In the lab, LiNbO3 (R3c) shows a = 5.15, c = 13.867 Å (298 K) and a density of 4.628 g/cm³ (ilmenite, single crystal). According to DFT-PBE, trigonal lithium niobate has a lattice parameter a of 5.186 angstrom, a c-axis length of 14.01 angstrom, a theoretical density of 4.516 g/cc, an average nearest-neighbor distance ⟨dNN⟩ of 1.924 angstrom, a shortest Nb nearest-neighbour distance of 1.885 angstrom and a longest Nb bond length in the first coordination shell of 1.885 angstrom. According to DFT (r2SCAN), In₄AlPAs₄ (Cm) has a lattice parameter a of 14.02 angstrom, a b of 4.217 angstrom, a c-axis length of 10.36 angstrom, a theoretical density of 5.093 g/cc, an average nearest-neighbor distance ⟨dNN⟩ of 2.547 angstrom and a cell angle beta (conventional cell) of 119.5 degrees. Experiment gives InSe (rhombohedral, R3m) a density of 5.59 g/cm³. According to DFT-PBEsol, InSe (I4/mcm) has a lattice parameter a of 7.931 angstrom, a c-axis length of 6.731 angstrom, a theoretical density of 6.081 g/cc and an average nearest-neighbor distance ⟨dNN⟩ of 2.807 angstrom. According to DFT (r2SCAN), V₂Nb₃Ta₂C₇ (R3m) (uniaxial strain ε = -1% along [0001]) has a lattice parameter a of 3.126 angstrom, a c-axis length of 52.36 angstrom, a theoretical density of 9.296 g/cc, an average nearest-neighbor distance ⟨dNN⟩ of 2.176 angstrom, a shortest Nb nearest-neighbour distance of 2.200 angstrom and a longest Nb bond length in the first coordination shell of 2.248 angstrom. Experimentally, CaIn2 (P63/mmc) has a = 4.895, c = 7.75 Å (CaIn2 type). At the DFT-PBEsol level, CaIn2 (P63/mmc) shows a lattice parameter a of 4.872 angstrom, a c-axis length of 7.632 angstrom, a theoretical density of 5.710 g/cc and an average nearest-neighbor distance ⟨dNN⟩ of 3.006 angstrom. According to PBE+D3(BJ), BiSbSeTe₂ (P2₁/m) (uniaxial strain ε = -2.4% along [100]) has a lattice parameter a of 7.180 angstrom, a b of 4.271 angstrom, a c-axis length of 10.19 angstrom, a theoretical density of 7.238 g/cc, an average nearest-neighbor distance ⟨dNN⟩ of 2.979 angstrom and a shortest Te nearest-neighbour distance of 2.937 angstrom. According to DFT-PBE, NbZrCN (R3m) (5 GPa) has a lattice parameter a of 3.193 angstrom, a c-axis length of 15.72 angstrom, a theoretical density of 7.544 g/cc, an average nearest-neighbor distance ⟨dNN⟩ of 2.238 angstrom, a shortest N nearest-neighbour distance of 2.263 angstrom and a longest N bond length in the first coordination shell of 2.303 angstrom. According to DFT-PBEsol, GaAl₂F₉ (P4/mmm) (remark: doubtful) has a lattice parameter a of 3.665 angstrom, a c-axis length of 10.98 angstrom and an average nearest-neighbor distance ⟨dNN⟩ of 1.817 angstrom. In the lab, K0.5Rb0.5Cl (alloy, rock salt, Fm-3m) shows a density of 2.434 g/cm³ (300 K, X-ray density). At the DFT-PBE level, RbKCl₂ (P4/mmm) shows a lattice parameter a of 3.917 angstrom, a c-axis length of 15.70 angstrom, a theoretical density of 2.696 g/cc, an average nearest-neighbor distance ⟨dNN⟩ of 3.384 angstrom, a shortest K nearest-neighbour distance of 3.358 angstrom and a longest K bond length in the first coordination shell of 3.366 angstrom. Experimentally, unstrained OsSbS (arsenopyrite type, P21/c) has a density of 10.35 g/cm³ (298 K, X-ray density). According to DFT-PBEsol, OsSbS (P2₁/c) (uniaxial strain ε = +4.5% along [100]) has a lattice parameter a of 6.491 angstrom, a b of 6.075 angstrom, a c-axis length of 6.230 angstrom, a theoretical density of 10.12 g/cc, an average nearest-neighbor distance ⟨dNN⟩ of 2.448 angstrom and a shortest Os nearest-neighbour distance of 2.353 angstrom. According to DFT-PBEsol, Sr₂CeSnO₆ (P4/mmm) (3 GPa) has a lattice parameter a of 5.920 angstrom, a c-axis length of 4.217 angstrom, a theoretical density of 5.956 g/cc, an average nearest-neighbor distance ⟨dNN⟩ of 2.231 angstrom, a shortest Sn nearest-neighbour distance of 2.013 angstrom and a longest Sn bond length in the first coordination shell of 2.109 angstrom. Experiment gives unstrained ZrTiO4 (orthorhombic, Pbcn) a density of 5.15 g/cm³ (theoretical density from unit cell). At the DFT (LDA) level, zirconium titanate (P2₁) (uniaxial strain ε = +3% along [010]) shows a lattice parameter a of 4.837 angstrom, a b of 5.181 angstrom, a c-axis length of 5.001 angstrom, a theoretical density of 5.445 g/cc, an average nearest-neighbor distance ⟨dNN⟩ of 1.994 angstrom and a shortest Zr nearest-neighbour distance of 2.026 angstrom. According to DFT-PBEsol, an isolated sheet of titanium diselenide has a lattice parameter a of 3.461 angstrom, an average nearest-neighbor distance ⟨dNN⟩ of 2.534 angstrom and a thickness excluding van der Waals radii of 3.116 angstrom. According to DFT-PBEsol, GaVCGe (R3m) has a lattice parameter a of 3.217 angstrom, a theoretical density of 5.630 g/cc and an average nearest-neighbor distance ⟨dNN⟩ of 2.018 angstrom. In the lab, unstrained Pd3As (Fe3P type, I-4) shows a = 9.974, c = 4.822 Å (powder X-ray diffraction) and a density of 10.91 g/cm³ (X-ray density). At the DFT (r2SCAN) level, Pd₃As (I-4) (+2% (001) biaxial strain) shows a lattice parameter a of 10.28 angstrom, a c-axis length of 4.712 angstrom, a theoretical density of 10.53 g/cc, an average nearest-neighbor distance ⟨dNN⟩ of 2.500 angstrom, a shortest As nearest-neighbour distance of 2.488 angstrom and a longest As bond length in the first coordination shell of 2.766 angstrom. At the DFT-PBEsol level, In2GeSiO7 (Cm) (-0.75% biaxial strain in the (001) plane) shows a lattice parameter a of 6.550 angstrom, a b of 8.705 angstrom, a c-axis length of 4.878 angstrom, a theoretical density of 5.391 g/cc, an average nearest-neighbor distance ⟨dNN⟩ of 1.762 angstrom and a shortest In nearest-neighbour distance of 2.087 angstrom. At the DFT (r2SCAN) level, Ti₄Ta₃VC₈ (C2/m) (uniaxial strain ε = +1.2% along [001]) shows a lattice parameter a of 10.69 angstrom, a b of 6.166 angstrom, a c-axis length of 5.413 angstrom, a theoretical density of 8.716 g/cc, an average nearest-neighbor distance ⟨dNN⟩ of 2.170 angstrom and a shortest Ta nearest-neighbour distance of 2.195 angstrom. At the DFT-PBEsol level, Mg3Cd4SeTe6 (Cm) (-1% biaxial strain in the (001) plane) shows a lattice parameter a of 14.84 angstrom, a b of 4.485 angstrom, a c-axis length of 13.71 angstrom, a theoretical density of 5.007 g/cc, an average nearest-neighbor distance ⟨dNN⟩ of 2.728 angstrom and a shortest Cd nearest-neighbour distance of 2.637 angstrom. At the DFT-PBE level, ZrTaV₂Co₂ (Amm2) shows a lattice parameter a of 8.200 angstrom, a b of 5.029 angstrom and a c-axis length of 8.422 angstrom. According to DFT-PBE, HgZn₃S₃Se (P3m1) has a lattice parameter a of 3.981 angstrom, a c-axis length of 13.15 angstrom, a theoretical density of 5.258 g/cc and an average nearest-neighbor distance ⟨dNN⟩ of 2.402 angstrom. When unstrained LiBO2 (I-42d) is measured, a = 4.196, c = 6.511 Å (X-ray diffraction). When unstrained LiBO2 (phase not stated) is measured, the density is 2.18 g/cm³ (298 K, monoclinic). According to DFT-PBEsol, tetragonal lithium metaborate (uniaxial strain ε = -0.5% along [001]) has a lattice parameter a of 4.200 angstrom, a c-axis length of 6.499 angstrom, a theoretical density of 2.883 g/cc, an average nearest-neighbor distance ⟨dNN⟩ of 1.602 angstrom, a shortest O nearest-neighbour distance of 1.485 angstrom and a longest O bond length in the first coordination shell of 1.485 angstrom. At the DFT-PBEsol level, GeSi₅N₈ (I-4) shows a lattice parameter a of 6.500 angstrom, a c-axis length of 6.547 angstrom, a theoretical density of 3.903 g/cc and an average nearest-neighbor distance ⟨dNN⟩ of 1.750 angstrom. At the PBE+U level, InFeO₂ (Fddd) shows a lattice parameter a of 9.280 angstrom, a b of 9.301 angstrom and a c-axis length of 9.455 angstrom. In experiments on H2O (I41/amd), a = 4.8, c = 6.99 Å (ice VIII, 110 K, metastable at atmospheric pressure) and the density is 1.5 g/cm³ (ice VIII, 98 K, high-pressure phase held at 1 atm, cell described as cubic). According to PBE+D3(BJ), ice VIII (water) has a lattice parameter a of 4.700 angstrom, a c-axis length of 6.768 angstrom, a theoretical density of 1.601 g/cc and an average nearest-neighbor distance ⟨dNN⟩ of 0.991 angstrom. At the DFT (LDA) level, WIrO₄ (Cmmm) shows a lattice parameter a of 6.483 angstrom, a b of 6.626 angstrom, a c-axis length of 2.996 angstrom, a theoretical density of 11.36 g/cc, an average nearest-neighbor distance ⟨dNN⟩ of 1.953 angstrom and a shortest Ir nearest-neighbour distance of 1.986 angstrom. At the DFT-PBEsol level, Chevrel-phase LiMo₆Se₈ (-3% (0001) biaxial strain) shows a lattice parameter a of 9.223 angstrom, a c-axis length of 11.57 angstrom, a theoretical density of 7.097 g/cc, an average nearest-neighbor distance ⟨dNN⟩ of 2.528 angstrom, a shortest Se nearest-neighbour distance of 2.516 angstrom and a longest Se bond length in the first coordination shell of 2.632 angstrom. As measured, La4Ni3O8 (I4/mmm) has a = 3.97, c = 26.092 Å (single crystal, 295 K, synchrotron single-crystal XRD). At the DFT-PBE level, La438 (I4/mmm) shows a lattice parameter a of 3.969 angstrom, a c-axis length of 26.32 angstrom, a theoretical density of 6.885 g/cc, an average nearest-neighbor distance ⟨dNN⟩ of 2.159 angstrom, a shortest La nearest-neighbour distance of 2.364 angstrom and a longest La bond length in the first coordination shell of 2.639 angstrom. According to DFT-PBEsol, Cu₂GaAlO₄ (P-3m1) (+2.4% (0001) biaxial strain) has a lattice parameter a of 2.981 angstrom, a c-axis length of 11.26 angstrom, a theoretical density of 5.511 g/cc, an average nearest-neighbor distance ⟨dNN⟩ of 1.879 angstrom, a shortest Cu nearest-neighbour distance of 1.845 angstrom and a longest Cu bond length in the first coordination shell of 1.849 angstrom. At the DFT-PBEsol level, GaAlO₃ (Cm) (+0.75% (001) biaxial strain) shows a lattice parameter a of 12.16 angstrom, a b of 3.005 angstrom, a c-axis length of 5.700 angstrom, a theoretical density of 4.755 g/cc, an average nearest-neighbor distance ⟨dNN⟩ of 1.830 angstrom and a shortest O nearest-neighbour distance of 1.777 angstrom. As measured, SrVO3 (Pm-3m) has a = 3.842 Å (diffraction). According to DFT-PBE, cubic SrVO3 (Pm-3m) (no spin) has a lattice parameter a of 3.858 angstrom, a theoretical density of 5.393 g/cc and an average nearest-neighbor distance ⟨dNN⟩ of 2.089 angstrom. According to DFT-PBEsol, Sr₂HfSnO₆ (P4/m) has a lattice parameter a of 5.692 angstrom, a c-axis length of 4.132 angstrom, a theoretical density of 7.051 g/cc and an average nearest-neighbor distance ⟨dNN⟩ of 2.168 angstrom. According to DFT-PBEsol, RhCo3Pt (R3m) (+1.6% biaxial strain in the (0001) plane) has a lattice parameter a of 2.654 angstrom, a c-axis length of 30.83 angstrom, a theoretical density of 12.58 g/cc, an average nearest-neighbor distance ⟨dNN⟩ of 2.491 angstrom, a shortest Co nearest-neighbour distance of 2.421 angstrom and a longest Co bond length in the first coordination shell of 2.654 angstrom.